DFT results

At the r²SCAN+rVV10 level, HfSe2Tl(0001) (R-3m, No. 166) shows a surface formation energy of 0.32 J/m².
According to VASP (PBE), Al12Ga20In4N36 doped with mercury has a trap level above the valence band edge of 0.4844 eV, a hole capture barrier ΔEb of 0.303 eV, a DLTS signal peak temperature Tp of 273 K and an Eem of 2.78 eV.
According to rev-vdW-DF2, PbBiO2I (lead bismuth oxyiodide) (I4mm, No. 107) has a mean atomic volume of 22.5 Å^3/atom.
According to r²SCAN+rVV10, HfPaTc2 (Fm-3m, No. 225) has a net spin moment of 0.00 μ_B/atom.
According to DFT (PBE), LiLa2Ir3 (R-3m) has a net spin moment of 0.00 μ_B/atom.
At the BEEF-vdW level, beta-MgPd3 (Pm-3m) shows a ρ of 8.85 g/cm3 and an electronic density of states at the Fermi level N(EF) of 0.99 per eV per atom.
According to DFT (r2SCAN), F7HfTl (P42nm, No. 102) has a mean atomic volume of 15.1 Å^3/atom.
According to DFT (r2SCAN), AlF7MgNa2 weberite has a mean atomic volume of 11.6 Å^3/atom. In experiments on it, the volume is 11.64 Å³/atom (diffraction).
At the DFT (PBEsol) level, Tl2HgSnTe4 (I-42m) shows a ρ of 8.26 g/cm3 and an electronic density of states at the Fermi level N(EF) of 0.04 per eV per atom.
According to ΔSCF r²SCAN with Berry-phase dipoles, OV⁰ in 3C-SiC at (+1.5, +1.5, −1)% strain has a z-axis Stark dipole moment of -0.623 D.
At the r²SCAN+rVV10 level, Br6Na3Sc (R3, No. 146) shows a STH binding energy of 0.75 eV and a depth of the hole polaron level of 2.24 eV.
At the VASP (PBE, initial state) level, a surface of H3CO–Si–O–Si(O)–Br dimers (strain ε = +1%) shows an O 1s XPS peak shift of -0.43 eV and a Si 2p binding energy shift of the right atom of 1.08 eV.
At the hybrid DFT (HSE06) level, AsF9Pb (C2/c, No. 15) shows a calculated minimum direct energy gap of 2.48 eV.
According to RPBE, Pt-covered Rh(111) strained by +0.5% at a temperature of 250 °C and a pressure of 10000 Pa has a minimum exchange energy with the second layer of 0.43 eV, an O + H activation energy Ea of 0.84 eV and a barrier for the reaction of OH with atomic hydrogen of 0.23 eV.
According to DFT (r2SCAN), HfNi2Pu (Amm2, No. 38) has a mean atomic volume of 17.5 Å^3/atom.
According to RPBE, PbRh2Sb(10-10) (P-6m2, No. 187) has an O adsorption energy (RPBE) of 1.32 eV, a RPBE adsorption energy of OH of 0.20 eV and a RPBE-calculated ΔE_ads(O) − ΔE_ads(OH) of 1.12 eV.
At the DFT (r2SCAN) level, C: diamond with 1 N, 2 Si and 1 H added, and 4 C removed, in charge state −1, structure 010ef3 shows a relative energy (starting structure = 0) of -0.38 eV.
According to r²SCAN+rVV10, Li2MoO6Pb (R3, No. 146) has an enthalpy of formation of -1.86 eV/atom.
At the DFT (r2SCAN) level, BaBr4Zn (Pnna, No. 52) shows a calculated minimum direct energy gap of 4.42 eV.
According to r²SCAN+rVV10, the (110) surface of Au2HfAl (Fm-3m) has a surface formation energy of 1.66 J/m².
According to RPBE harmonic vibrations, Ir/Rh(111) at +1.5% strain, 180 °C has a CO–metal stretching vibration frequency in the atop geometry of 530 1/cm and a C–O stretching wavenumber of CO adsorbed at a top site of 2043 1/cm.
According to DFT (r2SCAN), SeSi53 (F-43m, No. 216) has a bulk modulus of 94 GPa.
According to DFT (r2SCAN), Cu2InLuO4 (P-3m1, No. 164) has a bulk modulus of 137 GPa, a modulus of elasticity in shear of 39 GPa and an E of 107 GPa.
According to our DFT code (PBE), the Rh–Si(110) contact with 1 ML of ZnS inserted at the interface has an n-type SBH of 1.08 eV, an interfacial work of separation of 1.93 J/m² and an index of interface behaviour S of 0.16.